Simulation summary

When Al3Cu4PtCo2 (P3m1) is calculated with r2SCAN+rVV10, the mean density of states in a window of roughly ±0.2 eV centred on EF is 0.457 states/eV per atom, the spin polarization near the Fermi level is -21.93 % and the highest spin moment of any atom is 1.805 Bohr magnetons.
We ran r2SCANh on Pb3S2Te (C2/m) (C2/m order) and found that its calculated bandgap energy is 1.11 eV.
When Ni7Pt5 (Pmmm) is calculated with PBEsol, the V/N is 12.5 Å³ per atom.
When ZnMgPI (Pmm2) is calculated with LDA (remark: doubtful), the hole effective mass (harmonic mean over directions) is 0.635 m₀.
We ran PBEsol on Pb3ZrTi2O9 (P4/mmm) and found that its CBM effective mass is 0.72 m₀.
When HfCaO3 (P63/mmc) is calculated with r2SCAN, the hole effective mass (harmonic mean over directions) is 1.580 m₀.
When Fe2InSe2 (I4/mmm) is calculated with r2SCAN-L (remark: doubtful: it includes the strain energy of another functional's geometry), the enthalpy of formation is -0.20 eV/atom.
When Pb2SiS4 (Ama2) is calculated with AM05, the hole effective mass (harmonic mean over directions) is 0.871 m₀.
We ran TASK on C6H8P8S8 (C2/m) (at 3 GPa) and found that its mean density of states in a window of roughly ±0.4 eV centred on EF is 0.137 states/eV per atom.
We ran HSE03 on CoAu7 (Fm-3m) (remark: not the ground state; doubtful) and found that its G_Hill is 29.73 GPa, its E_Hill is 83.45 GPa, its Poisson's ratio from the Hill-averaged bulk and shear moduli is 0.403, its vL (polycrystal) is 3.248 km s⁻¹, its vt (polycrystal) is 1.307 km s⁻¹ and its Debye temperature ΘD from the average sound velocity is 170.9 K.
When ordered PbS0.625Se0.375 (C2/m) (C2/m order with 38% unlike pairs) is calculated with PBEsol, the total energy with respect to the Cm configuration with 42% unlike-atom pairs is -0.806 meV atom⁻¹.
We ran AM05 on InSb (Pmna) and found that its mean density of states in a window of roughly ±0.4 eV centred on EF is 0.512 states/eV per atom.
We ran r2SCAN on PtRu3 (Imm2) (+1.5% shear strain between [100] and [010]) and found that its ⟨dNN⟩ is 2.640 Å, its minimum first-shell distance around Ru is 2.633 Å and its maximum distance from Ru to its first-shell neighbors is 2.735 Å.
When Ta4Ge3P (R-3m) is calculated with PET-MAD-S 1.6 (machine-learned potential), the enthalpy of formation is -0.09 eV/atom.
We ran rev-vdW-DF2 on COS (R3m) (at 1.5 GPa) (remark: without LO-TO splitting) and found that its maximum zone-center phonon frequency (no LO-TO splitting) is 1995 1/cm. Experiment gives COS (R3m) a highest zone-centre phonon of 2004 cm⁻¹ (film, 65 K, infrared transmission at normal incidence).
When LaAgSbF (P4/nmm) is calculated with HSEsol (remark: doubtful: the gap is so narrow that the bands may be crossed or inverted), the calculated Eg^dir is 0.197 eV.
We ran PET-MAD-S 1.6 (machine-learned potential) on Ca2TiO4 (I4/mmm) and found that its V/N is 12.4 Å³ per atom.
When SnHgAg2STe3 (Cm) (-0.8% biaxial strain in the (010) plane) is calculated with HSE06, the calculated Eg^dir is 0.452 eV.
When La2Zr2O7 (Fd-3m) (+1.2% biaxial strain in the (111) plane) is calculated with HSE06, the calculated Eg^dir is 5.632 eV, the strain energy per atom is 4.071 meV atom⁻¹ and the ⟨σ∥⟩ (tension positive) is 3.739 GPa.
We ran PBEsol on CuSbF6 (Fm-3m) and found that its V/N is 16.2 Å³ per atom.
We ran r2SCAN+D3(BJ) on C10H22 (P-1) and found that its V/N is 7.3 Å³ per atom. When it is measured, the volume is 7.93 Å³/atom (150 K, diffraction).
When Zn4SeSTe2 (Ama2) is calculated with r2SCANh, the calculated bandgap energy is 2.00 eV.
We ran PBEsol on AlGaIn6N8 (P3m1) and found that its V/N is 14.2 Å³ per atom.
When Lu2Ge2O5 (P-3m1) is calculated with SG4, the hole effective mass (harmonic mean over directions) is 1.585 m₀ and the median energy of optical transitions is 4.730 eV.
We ran SevenNet-0 (machine-learned potential) on Al6MoNb (P4/mmm) (-4.5% uniaxial strain along [001], other dimensions held) and found that its strain energy per atom is 23.11 meV atom⁻¹ and its uniaxial tensile stress (negative in compression) is -11.64 GPa.
We ran PET-OMat-S (machine-learned potential) on Tl2LaAcTe3Se (Cm) (Cm order with 50% unlike pairs) and found that its B0 is 25 GPa.
When ordered WGe0.5Sn1.5 (Cm) is calculated with PET-OMAD-S (machine-learned potential), the G_Hill is 98.63 GPa, the E_Hill is 242.2 GPa, the Poisson's ratio from the Hill-averaged bulk and shear moduli is 0.228, the vL (polycrystal) is 4.798 km s⁻¹, the vt (polycrystal) is 2.848 km s⁻¹ and the Debye temperature ΘD from the average sound velocity is 357.4 K.
We ran r2SCAN on KInBr3 (R-3) (on the lattice of KInCl3) and found that its second-order elastic constant C11 is 46.54 GPa, its second-order elastic constant C12 is 42.05 GPa, its second-order elastic constant C13 is 29.02 GPa, its second-order elastic constant C33 is 20.80 GPa and its second-order elastic constant C44 is -19.37 GPa.
When Cu3BeTe4 (P-43m) is calculated with r2SCAN+D3(BJ), the mean density of states in a window of roughly ±0.2 eV centred on EF is 0.568 states/eV per atom.
We ran PET-MAD-S 1.6 (machine-learned potential) on Li2CdSiS4 (I-42m) and found that its V/N is 20.5 Å³ per atom.
We ran PBEsol+SOC on ZrCeSbO6 (P312) and found that its calculated bandgap energy is 0.00 eV.
We ran r2SCAN on VNbO5 (P4/nmm) (+2% uniaxial strain along [001], other dimensions held) and found that its calculated Eg^dir is 2.074 eV.